First-principles data

Q: What does DFT-r2SCAN give for Ni<sub>2</sub>Ca<sub>2</sub>O<sub>5</sub> (P4/mmm, No. 123) (+2.4% isotropic strain within the (110) plane) (remark: doubtful)?
A: The average DOS within approximately ±0.2 eV of the Fermi level is 0.442 states/eV per atom.

Q: What does r2SCAN+rVV10 give for TaSe<sub>2</sub> (R-3m, No. 166)?
A: The average DOS within approximately ±0.2 eV of the Fermi level is 0.531 states/eV per atom and the Fermi-surface average of v<sub>F</sub> is 5.061 10⁵ m/s.

Task: estimate the DFT (LDA) result for YCo (Cmcm) (-3% uniaxial strain along [100], other dimensions held).
Answer: average DOS within approximately ±0.2 eV of the Fermi level 0.968 states/eV per atom and Fermi-surface average of v<sub>F</sub> 1.742 10⁵ m/s

Q: What does SOGGA give for AlB2-type ZrB<sub>2</sub> (ε = -3% along [1-100], all other strain components zero)?
A: The average DOS within approximately ±0.2 eV of the Fermi level is 0.099 states/eV per atom, the E<sub>strained</sub> − E<sub>unstrained</sub> is 18.04 meV per atom and the uniaxial stress (tension positive) is -19.60 GPa.

Q: What does DFT-HSE06 give for Hf<sub>3</sub>PAs (Cmcm, No. 63)?
A: The average DOS within approximately ±0.2 eV of the Fermi level is 0.268 states/eV per atom.

Task: estimate the MS0 result for Mo2IrAg2Pt3 (Pmm2) (-3% uniaxial strain along [001], other dimensions held).
Answer: average DOS within approximately ±0.2 eV of the Fermi level 0.855 states/eV per atom

Q: What does DFT-r2SCAN give for Al<sub>4</sub>Ni<sub>2</sub>CoPt (Amm2, No. 38)?
A: The average DOS within approximately ±0.2 eV of the Fermi level is 0.372 states/eV per atom, the spin polarization around the Fermi energy is -15.14 % and the highest spin moment of any atom is 1.142 μB.

Q: What does DFT (LDA) give for Al<sub>3</sub>CuNiPdZr<sub>3</sub> (P-6, No. 174)?
A: The average DOS within approximately ±0.2 eV of the Fermi level is 0.635 states/eV per atom.

Q: What does DFT-PBEsol give for FeB (Cmcm, No. 63) ([010] axis strained uniaxially by +1%)?
A: The average DOS within approximately ±0.2 eV of the Fermi level is 0.812 states/eV per atom, the Fermi-surface average of v<sub>F</sub> is 2.530 10⁵ m/s, the spin polarization around the Fermi energy is -51.65 %, the highest spin moment of any atom is 1.214 μB, the spin-orbit-induced magnetic anisotropy energy (positive for an easy axis) is 0.028 meV per atom and the K<sub>u</sub> is 0.586 MJ/m³.
In experiments on unstrained FeB (Pnma), the ordered moment is 1.1 μB (for Fe, 4 K, magnetisation) and the magnetic anisotropy constant is 0.4 MJ/m³ (an effective constant for the orthorhombic crystal, at room temperature).

Task: estimate the DFT-PBEsol result for Ga<sub>6</sub>PtSr (P4/mmm, No. 123).
Answer: average DOS within approximately ±0.2 eV of the Fermi level 0.288 states/eV per atom

Q: What does DFT-r2SCAN give for Cd2SnCuO4 (Imm2)?
A: The average DOS within approximately ±0.2 eV of the Fermi level is 0.234 states/eV per atom.

Task: estimate the HSE12 result for PtNi3Si2 (P-6m2) (at 3 GPa).
Answer: average DOS within approximately ±0.2 eV of the Fermi level 0.283 states/eV per atom

Q: What does DFT-HSE06 give for Sn<sub>2</sub>Ru (Fm-3m, No. 225)?
A: The average DOS within approximately ±0.2 eV of the Fermi level is 0.645 states/eV per atom, the Fermi-surface average of v<sub>F</sub> is 6.958 10⁵ m/s, the G<sub>H</sub> is 29.72 GPa, the VRH-averaged elastic modulus E is 82.56 GPa, the elastic tensor component C<sub>11</sub> is 166.9 GPa and the elastic tensor component C<sub>12</sub> is 102.8 GPa.

Q: What does DFT (LDA) give for MnWCaP2 (No. 119)?
A: The average DOS within approximately ±0.2 eV of the Fermi level is 0.730 states/eV per atom, the spin polarization around the Fermi energy is -4.92 % and the highest spin moment of any atom is 1.977 μB.

Task: estimate the r2SCAN-L result for Mo<sub>3</sub>Ti<sub>2</sub> (R-3m, No. 166).
Answer: average DOS within approximately ±0.2 eV of the Fermi level 1.006 states/eV per atom

Q: What does DFT-r2SCAN give for VZr<sub>4</sub>O<sub>3</sub>N<sub>2</sub> (R-3m, No. 166)?
A: The average DOS within approximately ±0.2 eV of the Fermi level is 0.303 states/eV per atom and the highest spin moment of any atom is 2.239 μB.

Task: estimate the DFT-HSE06 result for Ti4Ni2Si3Ge (Amm2) (on the lattice of Ti4Pd2Si3Ge).
Answer: average DOS within approximately ±0.2 eV of the Fermi level 0.329 states/eV per atom

Task: estimate the DFT-PBEsol result for CoTaSc<sub>2</sub> (Imm2, No. 44).
Answer: average DOS within approximately ±0.2 eV of the Fermi level 0.926 states/eV per atom and Fermi-surface average of v<sub>F</sub> 2.540 10⁵ m/s

Q: What does LAK give for TiRuCN (R3m)?
A: The average DOS within approximately ±0.2 eV of the Fermi level is 0.575 states/eV per atom and the Fermi-surface average of v<sub>F</sub> is 2.773 10⁵ m/s.

Q: What does DFT-PBEsol give for Pt4GeS5 (R-3m)?
A: The average DOS within approximately ±0.2 eV of the Fermi level is 0.446 states/eV per atom.

Q: What does DFT-r2SCAN give for AgCrSc<sub>2</sub> (P4/mmm, No. 123)?
A: The average DOS within approximately ±0.2 eV of the Fermi level is 0.821 states/eV per atom, the Fermi-surface average of v<sub>F</sub> is 2.897 10⁵ m/s, the spin polarization around the Fermi energy is -35.58 % and the highest spin moment of any atom is 2.616 μB.

Q: What does r2SCAN+rVV10 give for CoPt<sub>4</sub>CrP (P4/mmm, No. 123) (fixed CrPt<sub>4</sub>PdP cell)?
A: The average DOS within approximately ±0.2 eV of the Fermi level is 0.609 states/eV per atom, the spin polarization around the Fermi energy is 51.51 % and the highest spin moment of any atom is 3.130 μB.

Task: estimate the DFT-r2SCAN result for rock-salt InSe (at a pressure of 1.5 GPa).
Answer: average DOS within approximately ±0.2 eV of the Fermi level 0.473 states/eV per atom, Fermi-surface average of v<sub>F</sub> 8.645 10⁵ m/s, G<sub>H</sub> 16.49 GPa, VRH-averaged elastic modulus E 45.61 GPa, elastic tensor component C<sub>11</sub> 86.66 GPa and elastic tensor component C<sub>12</sub> 53.84 GPa

Task: estimate the DFT (LDA) result for AlPtTi (P6<sub>3</sub>/mmc, No. 194).
Answer: average DOS within approximately ±0.2 eV of the Fermi level 0.681 states/eV per atom

Q: What does OFR2 give for AuIrTi<sub>4</sub> (P4/mmm, No. 123) (remark: doubtful: the average over energy may be far from the value at the Fermi level itself, and can even change the other way)?
A: The average DOS within approximately ±0.2 eV of the Fermi level is 0.487 states/eV per atom.

Task: estimate the v2-sregTM result for TaTi<sub>5</sub>Sb<sub>2</sub> (P-4m2, No. 115) ([001] axis strained uniaxially by -2%) (remark: doubtful: the average over energy may be far from the value at the Fermi level itself, and can even change the other way).
Answer: average DOS within approximately ±0.2 eV of the Fermi level 1.534 states/eV per atom

Task: estimate the mBEEF result for CuPdV<sub>2</sub> (P4/mmm, No. 123).
Answer: average DOS within approximately ±0.2 eV of the Fermi level 0.801 states/eV per atom and Fermi-surface average of v<sub>F</sub> 3.383 10⁵ m/s

Task: estimate the rev-vdW-DF2 result for Al<sub>3</sub>InN<sub>3</sub>Sb (P3m1, No. 156).
Answer: average DOS within approximately ±0.2 eV of the Fermi level 0.141 states/eV per atom

Q: What does DFT-r2SCAN give for Rh4Fe (R-3m) (at 4 GPa)?
A: The average DOS within approximately ±0.2 eV of the Fermi level is 1.199 states/eV per atom, the spin polarization around the Fermi energy is -12.78 % and the highest spin moment of any atom is 3.090 μB.

Task: estimate the OFR2 result for Sn<sub>3</sub>CoBa (I4mm, No. 107) (shear strain of +3.6% between the [110] and [001] directions).
Answer: average DOS within approximately ±0.2 eV of the Fermi level 0.532 states/eV per atom

Q: What does DFT-PBEsol give for PdRh<sub>2</sub> (P-3m1, No. 164)?
A: The average DOS within approximately ±0.2 eV of the Fermi level is 1.635 states/eV per atom and the Fermi-surface average of v<sub>F</sub> is 3.576 10⁵ m/s.

Task: estimate the DFT-r2SCAN result for Mn4Pt2CuAg (C222).
Answer: average DOS within approximately ±0.2 eV of the Fermi level 0.368 states/eV per atom and highest spin moment of any atom 3.764 μB